Computed values

formula & symmetry & case & method & remark & result & measured \\
\hline
CdIn2S4 & Fd-3m & - & HSEsol & - & atomic volume 22.5 Å^3/atom & volume 22.48 Å³/atom (diffraction) \\
LaB$_{4}$ & P4/mbm, No. 127 & with r2SCAN cell and atomic positions & RPA & - & heat of formation -0.58 eV atom⁻¹ & - \\
La2S3 & Pnma & - & PBE & - & longitudinal sound velocity 4.77 km/s; shear sound velocity 2.56 km/s; θ$_{Debye}$ 289 K & Debye temperature 317 K (α) \\
pyrite-type NiS$_{2}$ & - & - & optB88-vdW & in its own antiferromagnetic order & magnetization M 0.00 μ_B/atom & - \\